Calculated properties

As measured, TaAl (phase not stated) has a formation enthalpy of -19.2 kcal/mol (298 K). With PBE, we obtain for TaAl (space group P-6m2) an enthalpy of formation of -0.2 eV per atom.
Calculations on Sc2TaNbO8 (space group Immm) with PBE (remark: doubtful: it includes the strain energy of another functional's geometry) yield an enthalpy of formation of -3.1 eV per atom.
With PBEsol, we obtain for Pd6Si2Ge (space group P-6) an enthalpy of formation of -0.7 eV per atom.
Calculations on Pt2S2SeTe (space group Cm) with PET-OMat-S (machine-learned potential) (remark: doubtful: it relaxed to a cell whose proportions differ from the given one's by over 8%) yield an enthalpy of formation of -0.4 eV per atom.
With RPBE+D3, we obtain for Zn3SeTe2 (space group P3m1) (remark: doubtful: it includes the strain energy of another functional's geometry) an enthalpy of formation of -0.5 eV per atom.
With PBEsol, we obtain for Ag2Sb2Te3Se (space group I4/mmm) an enthalpy of formation of 0.0 eV per atom.
With PBEsol, we obtain for HZO (HfZrO4) (space group P21/c) an enthalpy of formation of -3.6 eV per atom.
Calculations on a 2D slab of Hf2Zr2S4Te3Se with PBE yield an enthalpy of formation of -1.3 eV per atom.
Calculations on Ni3Ga4 (space group C2/m) with PBEsol yield an enthalpy of formation of -0.3 eV per atom.
Calculations on a 2D slab of 3R-tantalum(IV) sulfide (1 layer) with PET-OMAD-S (machine-learned potential) (remark: doubtful: it includes the strain energy of another functional's geometry) yield an enthalpy of formation of -1.1 eV per atom.
With MACE-MPA-0 (machine-learned potential), we obtain for CaPd2As2 (space group I4/mmm) an enthalpy of formation of -0.7 eV per atom.
With r2SCAN+rVV10, we obtain for Ca2TiRuO6 (space group P4/mmm) (remark: doubtful: it includes the strain energy of another functional's geometry) an enthalpy of formation of -2.8 eV per atom.
Calculations on LaAl2GaO6 (space group R3) with PBEsol yield an enthalpy of formation of -2.8 eV per atom.
With MACE-MPA-0 (machine-learned potential), we obtain for Zr2Nb3Si2N3 (space group Cm) an enthalpy of formation of -0.9 eV per atom.
Calculations on Lu2HgS4 (space group Fd-3m) with SevenNet-l3i5 (machine-learned potential) yield an enthalpy of formation of -1.5 eV per atom.
With MACE-MPA-0+D3(BJ) (machine-learned potential), we obtain for a 2D slab of platinum(IV) oxide (PtO2) (space group P63mc) (1 layer) an enthalpy of formation of -0.5 eV per atom.
In experiments on RuTi (Pm-3m), the formation enthalpy is -154 kJ/mol (by calorimetry). With PBE, we obtain for B2 RuTi (space group Pm-3m) an enthalpy of formation of -0.8 eV per atom.
With SevenNet-l3i5 (machine-learned potential), we obtain for L12 TiZn3 (space group Pm-3m) an enthalpy of formation of -0.2 eV per atom.
Calculations on Sn2SeTe (space group R-3m) with PBE (remark: doubtful: it includes the strain energy of another functional's geometry) yield an enthalpy of formation of -0.3 eV per atom.
Calculations on Pt4GeSi3 (space group Pm) with PET-MAD-S 1.6 (machine-learned potential) yield an enthalpy of formation of -0.6 eV per atom.
With PBE+D3(BJ), we obtain for In2Ga2Se3Te (space group Pm) an enthalpy of formation of -0.4 eV per atom.
With PBEsol, we obtain for CdHgS2 (space group R3m) an enthalpy of formation of -0.4 eV per atom.
Calculations on Sn3SiGe3C (space group R3m) with PET-OMat-S (machine-learned potential) yield an enthalpy of formation of 0.3 eV per atom.
Calculations on NbAsO5 (space group P4/nmm) with SevenNet-0 (machine-learned potential) yield an enthalpy of formation of -1.9 eV per atom.
Calculations on Re2WMoTe8 (space group Pm) with PBEsol (remark: doubtful: it includes the strain energy of another functional's geometry) yield an enthalpy of formation of -0.1 eV per atom.
Calculations on InAl3As3Sb (space group Cm) with MACE-MPA-0 (machine-learned potential) yield an enthalpy of formation of -0.3 eV per atom.
With LDA, we obtain for ZrSeTe (space group P3m1) an enthalpy of formation of -1.2 eV per atom.
Calculations on GaAl4P5 (space group I-4) with PBEsol yield an enthalpy of formation of -0.5 eV per atom.
Calculations on W2Ta (space group P-3m1) with PBEsol (remark: doubtful: it includes the strain energy of another functional's geometry) yield an enthalpy of formation of -0.1 eV per atom.
Calculations on SnGeO4 (space group P21/c) with PBEsol yield an enthalpy of formation of -1.6 eV per atom.
With SevenNet-0 (machine-learned potential), we obtain for BGaAlSb3 (space group P3m1) an enthalpy of formation of 0.2 eV per atom.
Calculations on TiNbW2Al12 (space group I4/mmm) with PBEsol yield an enthalpy of formation of -0.3 eV per atom.